DFT results

## spinel ZnGa₂O₄
Boltzmann equation in r2SCAN results
share of the lattice thermal conductivity that is tunnelling between modes at 300 K by the Boltzmann equation in r2SCAN: 3.29 %
ratio of the best direction's lattice thermal conductivity to the worst's at 300 K by the Boltzmann equation in r2SCAN: 1.00
lattice thermal conductivity in its worst direction at 300 K by the Boltzmann equation in r2SCAN: 23.79 W/(m K)
mean width of the phonons, as a share of their frequency, at 300 K by the Boltzmann equation in r2SCAN: 1.55 %
mean lattice thermal conductivity at 300 K by the Boltzmann equation in r2SCAN: 23.79 W/(m K)
mean lattice thermal conductivity in r2SCAN at 300 K in grains of 20 nm: 5.08 W/(m K)
lab value: thermal conductivity 22.1 W/(m K) (single crystal, 295 K, laser flash diffusivity)

## alpha-Mg₂V₂O₇ (P2₁/c, monoclinic)
Boltzmann equation in r2SCAN results
share of the lattice thermal conductivity that is tunnelling between modes at 300 K by the Boltzmann equation in r2SCAN: 8.94 %
ratio of the best direction's lattice thermal conductivity to the worst's at 300 K by the Boltzmann equation in r2SCAN: 1.21
lattice thermal conductivity in its worst direction at 300 K by the Boltzmann equation in r2SCAN: 6.11 W/(m K)
mean width of the phonons, as a share of their frequency, at 300 K by the Boltzmann equation in r2SCAN: 1.43 %
mean lattice thermal conductivity at 300 K by the Boltzmann equation in r2SCAN: 6.93 W/(m K)

## kesterite Ag₂ZnSnTe₄
Boltzmann equation in r2SCAN results
share of the lattice thermal conductivity that is tunnelling between modes at 300 K by the Boltzmann equation in r2SCAN: 4.71 %
ratio of the best direction's lattice thermal conductivity to the worst's at 300 K by the Boltzmann equation in r2SCAN: 1.02
lattice thermal conductivity in its worst direction at 300 K by the Boltzmann equation in r2SCAN: 1.66 W/(m K)
mean width of the phonons, as a share of their frequency, in r2SCAN at 300 K: 3.9 %
mean lattice thermal conductivity at 300 K by the Boltzmann equation in r2SCAN: 1.69 W/(m K)

## Lu₃InS₆ (Cmc2₁, orthorhombic)
Boltzmann equation in r2SCAN+rVV10 results
share of the lattice thermal conductivity that is tunnelling between modes at 300 K by the Boltzmann equation in r2SCAN: 7.54 %
ratio of the lattice thermal conductivity in r2SCAN with dispersion forces at 300 K in the best direction to that in the worst: 1.54
lattice thermal conductivity in r2SCAN with dispersion forces at 300 K in the worst direction: 2.20 W/(m K)
mean width of the phonons, as a share of their frequency, in r2SCAN with dispersion forces at 300 K: 1.8 %
mean lattice thermal conductivity at 300 K by the Boltzmann equation in r2SCAN: 2.78 W/(m K)

## Ca₄Te₃S (R3m, rhombohedral)
Boltzmann equation in r2SCAN+rVV10 results
share of the lattice thermal conductivity that is tunnelling between modes at 300 K by the Boltzmann equation in r2SCAN: 6.74 %
ratio of the best direction's lattice thermal conductivity to the worst's at 300 K by the Boltzmann equation in r2SCAN: 3.05
lattice thermal conductivity in its worst direction at 300 K by the Boltzmann equation in r2SCAN: 0.57 W/(m K)
mean width of the phonons, as a share of their frequency, at 300 K by the Boltzmann equation in r2SCAN: 3.14 %
mean lattice thermal conductivity at 300 K by the Boltzmann equation in r2SCAN: 1.35 W/(m K)
mean lattice thermal conductivity in r2SCAN with dispersion forces at 300 K in grains of 20 nm: 0.970 W/(m K)

## Ra₅Nb₄O₁₅ (P3̄m1, trigonal)
Boltzmann equation in r2SCAN results
share of the lattice thermal conductivity that is tunnelling between modes at 300 K by the Boltzmann equation in r2SCAN: 37.01 %
ratio of the best direction's lattice thermal conductivity to the worst's at 300 K by the Boltzmann equation in r2SCAN: 1.38
lattice thermal conductivity in r2SCAN at 300 K in the worst direction: 1.19 W/(m K)
mean width of the phonons, as a share of their frequency, at 300 K by the Boltzmann equation in r2SCAN: 5.90 %
mean lattice thermal conductivity at 300 K by the Boltzmann equation in r2SCAN: 1.49 W/(m K)

## Na₃BeAlSi₂O₈ (P2₁2₁2, orthorhombic)
Boltzmann equation in r2SCAN results
share of the lattice thermal conductivity that is tunnelling between modes at 300 K by the Boltzmann equation in r2SCAN: 18.00 %
mean width of the phonons, as a share of their frequency, at 300 K by the Boltzmann equation in r2SCAN: 2.60 %
mean lattice thermal conductivity at 300 K by the Boltzmann equation in r2SCAN: 4.02 W/(m K)

## ScO₂ (C2/m, monoclinic)
Boltzmann equation in r2SCAN results
share of the lattice thermal conductivity that is tunnelling between modes at 300 K by the Boltzmann equation in r2SCAN: 1.03 %
ratio of the best direction's lattice thermal conductivity to the worst's at 300 K by the Boltzmann equation in r2SCAN: 1.18
lattice thermal conductivity in its worst direction at 300 K by the Boltzmann equation in r2SCAN: 22.35 W/(m K)
mean width of the phonons, as a share of their frequency, at 300 K by the Boltzmann equation in r2SCAN: 0.84 %
mean lattice thermal conductivity at 300 K by the Boltzmann equation in r2SCAN: 24.37 W/(m K)
mean lattice thermal conductivity in r2SCAN at 300 K in grains of 20 nm: 10.2 W/(m K)

## CdBeSe2 (Pna21)
Boltzmann equation in r2SCAN+rVV10 results
share of the lattice thermal conductivity that is tunnelling between modes at 300 K by the Boltzmann equation in r2SCAN: 1.79 %
ratio of the best direction's lattice thermal conductivity to the worst's at 300 K by the Boltzmann equation in r2SCAN: 1.19
lattice thermal conductivity in its worst direction at 300 K by the Boltzmann equation in r2SCAN: 5.97 W/(m K)
mean width of the phonons, as a share of their frequency, at 300 K by the Boltzmann equation in r2SCAN: 0.90 %
mean lattice thermal conductivity at 300 K by the Boltzmann equation in r2SCAN: 6.55 W/(m K)

## In₂Ti₆Si₂O(PO₄)₁₂ (R3̄, rhombohedral)
Boltzmann equation in r2SCAN results
share of the lattice thermal conductivity that is tunnelling between modes at 300 K by the Boltzmann equation in r2SCAN: 52.32 %
mean width of the phonons, as a share of their frequency, in r2SCAN at 300 K: 3.6 %

## BaZnOSe (P63mc)
Boltzmann equation in r2SCAN results
share of the lattice thermal conductivity that is tunnelling between modes at 300 K by the Boltzmann equation in r2SCAN: 2.37 %
ratio of the best direction's lattice thermal conductivity to the worst's at 300 K by the Boltzmann equation in r2SCAN: 1.55
lattice thermal conductivity in its worst direction at 300 K by the Boltzmann equation in r2SCAN: 2.47 W/(m K)
mean width of the phonons, as a share of their frequency, at 300 K by the Boltzmann equation in r2SCAN: 2.03 %
mean lattice thermal conductivity in r2SCAN at 300 K: 3.4 W/(m K)

## CdI2-type HfS₂
Boltzmann equation in r2SCAN+rVV10 results
share of the lattice thermal conductivity that is tunnelling between modes at 300 K by the Boltzmann equation in r2SCAN: 0.67 %
lattice thermal conductivity in its worst direction at 300 K by the Boltzmann equation in r2SCAN: 2.96 W/(m K)
mean width of the phonons, as a share of their frequency, at 300 K by the Boltzmann equation in r2SCAN: 2.75 %
mean lattice thermal conductivity at 300 K by the Boltzmann equation in r2SCAN: 13.62 W/(m K)

## MgSiO₃ ilmenite
Boltzmann equation in r2SCAN results
share of the lattice thermal conductivity that is tunnelling between modes at 300 K by the Boltzmann equation in r2SCAN: 1.86 %
ratio of the best direction's lattice thermal conductivity to the worst's at 300 K by the Boltzmann equation in r2SCAN: 1.40
lattice thermal conductivity in its worst direction at 300 K by the Boltzmann equation in r2SCAN: 20.13 W/(m K)
mean width of the phonons, as a share of their frequency, at 300 K by the Boltzmann equation in r2SCAN: 0.87 %
mean lattice thermal conductivity in r2SCAN at 300 K: 25.4 W/(m K)
lab value: MgSiO3 (enstatite, Pbca): thermal conductivity 4.34 W/(m K) (293 K)

## TlTaSe₃ (Pnma, orthorhombic)
Boltzmann equation in r2SCAN+rVV10 results
share of the lattice thermal conductivity that is tunnelling between modes at 300 K by the Boltzmann equation in r2SCAN: 22.49 %
ratio of the best direction's lattice thermal conductivity to the worst's at 300 K by the Boltzmann equation in r2SCAN: 6.07
lattice thermal conductivity in its worst direction at 300 K by the Boltzmann equation in r2SCAN: 0.29 W/(m K)
mean width of the phonons, as a share of their frequency, at 300 K by the Boltzmann equation in r2SCAN: 6.53 %
mean lattice thermal conductivity at 300 K by the Boltzmann equation in r2SCAN: 0.79 W/(m K)

## ErVO₄ (I4₁/amd, tetragonal)
Boltzmann equation in r2SCAN results
share of the lattice thermal conductivity that is tunnelling between modes at 300 K by the Boltzmann equation in r2SCAN: 5.00 %
ratio of the best direction's lattice thermal conductivity to the worst's at 300 K by the Boltzmann equation in r2SCAN: 1.24
lattice thermal conductivity in its worst direction at 300 K by the Boltzmann equation in r2SCAN: 7.27 W/(m K)
mean width of the phonons, as a share of their frequency, at 300 K by the Boltzmann equation in r2SCAN: 2.10 %
mean lattice thermal conductivity in r2SCAN at 300 K: 7.8 W/(m K)

## Mg2HgZn2S5 (I-4m2)
Boltzmann equation in r2SCAN results
share of the lattice thermal conductivity that is tunnelling between modes at 300 K by the Boltzmann equation in r2SCAN: 5.00 %
mean width of the phonons, as a share of their frequency, in r2SCAN at 300 K: 3.1 %
mean lattice thermal conductivity at 300 K by the Boltzmann equation in r2SCAN: 3.10 W/(m K)

## Mg2HgZn2Se5 (I-4m2)
Boltzmann equation in r2SCAN results
share of the lattice thermal conductivity that is tunnelling between modes at 300 K by the Boltzmann equation in r2SCAN: 6.00 %
ratio of the lattice thermal conductivity in r2SCAN at 300 K in the best direction to that in the worst: 3.66
lattice thermal conductivity in r2SCAN at 300 K in the worst direction: 0.79 W/(m K)
mean width of the phonons, as a share of their frequency, in r2SCAN at 300 K: 3.7 %
mean lattice thermal conductivity at 300 K by the Boltzmann equation in r2SCAN: 2.20 W/(m K)

## zinc blende ZnPo
Boltzmann equation in r2SCAN+rVV10 results
share of the lattice thermal conductivity that is tunnelling between modes at 300 K by the Boltzmann equation in r2SCAN: 1.00 %
ratio of the best direction's lattice thermal conductivity to the worst's at 300 K by the Boltzmann equation in r2SCAN: 1.00
lattice thermal conductivity in its worst direction at 300 K by the Boltzmann equation in r2SCAN: 10.98 W/(m K)
mean width of the phonons, as a share of their frequency, at 300 K by the Boltzmann equation in r2SCAN: 1.00 %
mean lattice thermal conductivity in r2SCAN with dispersion forces at 300 K: 10.98 W/(m K)

## AgMgAlTe₃ (Cm, monoclinic)
Boltzmann equation in r2SCAN+rVV10 results
share of the lattice thermal conductivity that is tunnelling between modes at 300 K by the Boltzmann equation in r2SCAN: 2.84 %
ratio of the best direction's lattice thermal conductivity to the worst's at 300 K by the Boltzmann equation in r2SCAN: 1.57
lattice thermal conductivity in its worst direction at 300 K by the Boltzmann equation in r2SCAN: 1.79 W/(m K)
mean width of the phonons, as a share of their frequency, at 300 K by the Boltzmann equation in r2SCAN: 2.40 %
mean lattice thermal conductivity in r2SCAN with dispersion forces at 300 K: 2.2 W/(m K)

## LiAlTe2 (I-42d)
Boltzmann equation in r2SCAN results
share of the lattice thermal conductivity that is tunnelling between modes at 300 K by the Boltzmann equation in r2SCAN: 1.32 %
ratio of the best direction's lattice thermal conductivity to the worst's at 300 K by the Boltzmann equation in r2SCAN: 1.35
lattice thermal conductivity in its worst direction at 300 K by the Boltzmann equation in r2SCAN: 6.39 W/(m K)
mean width of the phonons, as a share of their frequency, at 300 K by the Boltzmann equation in r2SCAN: 1.11 %
mean lattice thermal conductivity in r2SCAN at 300 K: 7.1 W/(m K)

## BaZnB2O5 (C2)
Boltzmann equation in r2SCAN results
share of the lattice thermal conductivity that is tunnelling between modes at 300 K by the Boltzmann equation in r2SCAN: 7.16 %
ratio of the lattice thermal conductivity in r2SCAN at 300 K in the best direction to that in the worst: 2.28
lattice thermal conductivity in r2SCAN at 300 K in the worst direction: 1.94 W/(m K)
mean width of the phonons, as a share of their frequency, in r2SCAN at 300 K: 3.8 %
mean lattice thermal conductivity at 300 K by the Boltzmann equation in r2SCAN: 3.02 W/(m K)

## CaCdSn2As4 (I-4)
Boltzmann equation in r2SCAN+rVV10 results
share of the lattice thermal conductivity that is tunnelling between modes at 300 K by the Boltzmann equation in r2SCAN: 11.02 %
ratio of the best direction's lattice thermal conductivity to the worst's at 300 K by the Boltzmann equation in r2SCAN: 1.21
lattice thermal conductivity in its worst direction at 300 K by the Boltzmann equation in r2SCAN: 1.03 W/(m K)
mean width of the phonons, as a share of their frequency, at 300 K by the Boltzmann equation in r2SCAN: 3.13 %
mean lattice thermal conductivity in r2SCAN with dispersion forces at 300 K: 1.18 W/(m K)

## K₂GeSe₄ (P2₁/c, monoclinic)
Boltzmann equation in r2SCAN+rVV10 results
share of the lattice thermal conductivity that is tunnelling between modes at 300 K by the Boltzmann equation in r2SCAN: 35.17 %
ratio of the best direction's lattice thermal conductivity to the worst's at 300 K by the Boltzmann equation in r2SCAN: 1.27
lattice thermal conductivity in its worst direction at 300 K by the Boltzmann equation in r2SCAN: 0.40 W/(m K)
mean width of the phonons, as a share of their frequency, at 300 K by the Boltzmann equation in r2SCAN: 4.54 %
mean lattice thermal conductivity at 300 K by the Boltzmann equation in r2SCAN: 0.46 W/(m K)

## α-SrSiO3 (C2/c)
Boltzmann equation in r2SCAN results
share of the lattice thermal conductivity that is tunnelling between modes at 300 K by the Boltzmann equation in r2SCAN: 11.00 %
ratio of the best direction's lattice thermal conductivity to the worst's at 300 K by the Boltzmann equation in r2SCAN: 1.42
lattice thermal conductivity in its worst direction at 300 K by the Boltzmann equation in r2SCAN: 2.61 W/(m K)
mean width of the phonons, as a share of their frequency, in r2SCAN at 300 K: 2.2 %
mean lattice thermal conductivity in r2SCAN at 300 K: 2.98 W/(m K)

## Ba₄Ti₃O₁₀ (Fmm2, orthorhombic)
Boltzmann equation in r2SCAN results
share of the lattice thermal conductivity that is tunnelling between modes at 300 K by the Boltzmann equation in r2SCAN: 15.92 %
ratio of the best direction's lattice thermal conductivity to the worst's at 300 K by the Boltzmann equation in r2SCAN: 1.77
lattice thermal conductivity in its worst direction at 300 K by the Boltzmann equation in r2SCAN: 2.39 W/(m K)
mean width of the phonons, as a share of their frequency, at 300 K by the Boltzmann equation in r2SCAN: 4.21 %
mean lattice thermal conductivity in r2SCAN at 300 K: 3.46 W/(m K)

## monoclinic Gd₂MoO₆
Boltzmann equation in r2SCAN results
share of the lattice thermal conductivity that is tunnelling between modes at 300 K by the Boltzmann equation in r2SCAN: 19.78 %
mean width of the phonons, as a share of their frequency, at 300 K by the Boltzmann equation in r2SCAN: 2.49 %

## LaOI (P4/nmm, tetragonal)
Boltzmann equation in r2SCAN+rVV10 results
share of the lattice thermal conductivity that is tunnelling between modes at 300 K by the Boltzmann equation in r2SCAN: 1.06 %
ratio of the best direction's lattice thermal conductivity to the worst's at 300 K by the Boltzmann equation in r2SCAN: 7.40
lattice thermal conductivity in its worst direction at 300 K by the Boltzmann equation in r2SCAN: 1.14 W/(m K)
mean width of the phonons, as a share of their frequency, at 300 K by the Boltzmann equation in r2SCAN: 1.55 %
mean lattice thermal conductivity in r2SCAN with dispersion forces at 300 K: 6.02 W/(m K)

## Cu₂SnTeS₂ (Imm2, orthorhombic)
Boltzmann equation in r2SCAN results
share of the lattice thermal conductivity that is tunnelling between modes at 300 K by the Boltzmann equation in r2SCAN: 1.69 %
ratio of the best direction's lattice thermal conductivity to the worst's at 300 K by the Boltzmann equation in r2SCAN: 1.22
lattice thermal conductivity in its worst direction at 300 K by the Boltzmann equation in r2SCAN: 4.56 W/(m K)
mean width of the phonons, as a share of their frequency, in r2SCAN at 300 K: 2.9 %
mean lattice thermal conductivity in r2SCAN at 300 K: 4.89 W/(m K)

## ZnBe₃Se₄ (R3m, rhombohedral)
Boltzmann equation in r2SCAN results
share of the lattice thermal conductivity that is tunnelling between modes at 300 K by the Boltzmann equation in r2SCAN: 1.00 %
ratio of the best direction's lattice thermal conductivity to the worst's at 300 K by the Boltzmann equation in r2SCAN: 1.76
lattice thermal conductivity in its worst direction at 300 K by the Boltzmann equation in r2SCAN: 18.05 W/(m K)
mean width of the phonons, as a share of their frequency, at 300 K by the Boltzmann equation in r2SCAN: 0.50 %
mean lattice thermal conductivity in r2SCAN at 300 K: 27.2 W/(m K)

## chalcopyrite MgSiAs₂ (I4̄2d, tetragonal)
Boltzmann equation in r2SCAN results
share of the lattice thermal conductivity that is tunnelling between modes at 300 K by the Boltzmann equation in r2SCAN: 0.61 %
ratio of the best direction's lattice thermal conductivity to the worst's at 300 K by the Boltzmann equation in r2SCAN: 1.02
lattice thermal conductivity in r2SCAN at 300 K in the worst direction: 20.9 W/(m K)
mean width of the phonons, as a share of their frequency, at 300 K by the Boltzmann equation in r2SCAN: 0.53 %
mean lattice thermal conductivity at 300 K by the Boltzmann equation in r2SCAN: 21.06 W/(m K)

## Ta₃O₂ (Aem2, orthorhombic)
Boltzmann equation in r2SCAN results
share of the lattice thermal conductivity that is tunnelling between modes at 300 K by the Boltzmann equation in r2SCAN: 1.20 %
mean width of the phonons, as a share of their frequency, at 300 K by the Boltzmann equation in r2SCAN: 0.84 %

## cubic Sc₂O₃
Boltzmann equation in r2SCAN results
share of the lattice thermal conductivity that is tunnelling between modes at 300 K by the Boltzmann equation in r2SCAN: 8.73 %
ratio of the best direction's lattice thermal conductivity to the worst's at 300 K by the Boltzmann equation in r2SCAN: 1.00
lattice thermal conductivity in its worst direction at 300 K by the Boltzmann equation in r2SCAN: 14.21 W/(m K)
mean width of the phonons, as a share of their frequency, at 300 K by the Boltzmann equation in r2SCAN: 1.15 %
mean lattice thermal conductivity in r2SCAN at 300 K: 14.2 W/(m K)
lab value: thermal conductivity 18 W/(m K) (cubic)